First-principles data

* titanite-type CaSi2O5 (C2/c): LDA bulk modulus K 182 GPa; vs experiment: bulk modulus = 178.2 GPa (single crystal, single-crystal X-ray diffraction to 5.9 GPa)
* PbHfO3 (Pbam): HSEsol bulk modulus K 142 GPa; vs experiment: bulk modulus = 142 GPa (orthorhombic perovskite)
* delafossite CoPdO2 (R-3m): PBE0, Reuss's bound, as under hydrostatic pressure bulk modulus K 227 GPa; vs experiment: bulk modulus = 224 GPa (3-layer polytype, powder, high-pressure XRD to 10 GPa)
* K$_{2}$Mg(CO$_{3}$)$_{2}$ (dipotassium magnesium dicarbonate) (R$\bar{3}$m, #166): vdW-DF2 bulk modulus K 61 GPa; vs experiment: bulk modulus = 57 GPa (single crystal, synchrotron single-crystal XRD in a diamond-anvil cell)
* hexagonal close-packed yttrium: LAK bulk modulus K 43 GPa; vs experiment: bulk modulus = 40 GPa (hcp, equation of state fit)
* LuMnO$_{3}$ (lutetium manganite) (P6$_{3}$cm, #185): PBE bulk modulus K 159 GPa
* galena (lead monosulfide): r2SCAN+D4 bulk modulus K 59 GPa; vs experiment: bulk modulus = 62.8 GPa (rocksalt (B1))
* chalcopyrite zinc tin diphosphide: r2SCANh bulk modulus K 76 GPa; vs experiment: bulk modulus = 69.4 GPa (chalcopyrite, 298 K)
* hcp elemental gadolinium: revPBE+D3 bulk modulus K 37 GPa; vs experiment: bulk modulus = 39.1 GPa (hcp)
* rock-salt potassium fluoride: PBE0 bulk modulus K 32 GPa; vs experiment: bulk modulus = 29.3 GPa (carobbiite, static compression)
* BaYb2CuO5 (Pnma): PET-OMat, Reuss's bound at 300 K, on a structure that the potential relaxed and DFT didn't bulk modulus K 114 GPa; vs experiment: bulk modulus = 170 GPa
* Ni$_{3}$V$_{2}$O$_{8}$ (nickel orthovanadate) (Cmce, #64): rev-vdW-DF2 bulk modulus K 138 GPa; vs experiment: bulk modulus = 139 GPa (orthorhombic, kagome staircase, 298 K, third-order Birch-Murnaghan fit, hydrostatic data to 7.6 GPa, high-pressure powder XRD)
* AlB2-type ScB2 (P6/mmm): SCAN bulk modulus K 199 GPa; vs experiment: bulk modulus = 196 GPa (powder, high-pressure X-ray diffraction)
* chalcopyrite CdGeAs2 (I-42d): r2SCAN0 bulk modulus K 68 GPa; vs experiment: bulk modulus = 70 GPa
* FeGe(OH)$_{6}$ (P1, #1): MS2 bulk modulus K 105 GPa; vs experiment: FeGe(OH)6 (tetragonal stottite, P42/n): bulk modulus = 78.4 GPa (single crystal, 300 K, high-pressure single-crystal X-ray diffraction)
* KTaO3 (Pm-3m): MS2 bulk modulus K 209 GPa; vs experiment: bulk modulus = 235 GPa (cubic perovskite, adiabatic)
* Sr (Fm-3m): HSE06 bulk modulus K 11 GPa; vs experiment: bulk modulus = 11.6 GPa (300 K)
* YbP (Fm-3m): vdW-DF3-opt2 bulk modulus K 71 GPa; vs experiment: bulk modulus = 104 GPa (295 K, synchrotron powder X-ray diffraction under pressure)
* chalcopyrite zinc germanium diphosphide: r2SCAN+D4, under hydrostatic pressure bulk modulus K 87 GPa; vs experiment: bulk modulus = 79 GPa (energy-dispersive x-ray diffraction in a diamond anvil cell)
* ferroselite (iron diselenide): HSEsol bulk modulus K 127 GPa; vs experiment: bulk modulus = 121.6 GPa (marcasite-type orthorhombic, single crystal, 300 K, single-crystal X-ray microdiffraction in diamond anvil cell)
* rhombohedral tetraboron carbide (R$\bar{3}$m, #166): AM05 bulk modulus K 232 GPa; vs experiment: bulk modulus = 243 GPa (rhombohedral boron carbide, single crystal, single-crystal synchrotron XRD in diamond anvil cell to 74 GPa)
* PdCrO$_{2}$ (R$\bar{3}$m, #166): PBEsol bulk modulus K 185 GPa
* B2 TmZn: MS2 bulk modulus K 72 GPa; vs experiment: bulk modulus = 70.7 GPa (300 K)
* hexagonal tungsten monocarbide (P$\bar{6}$m2, #187): revPBE bulk modulus K 377 GPa; vs experiment: bulk modulus = 383.8 GPa (polycrystal, ultrasonic velocities to 14 GPa)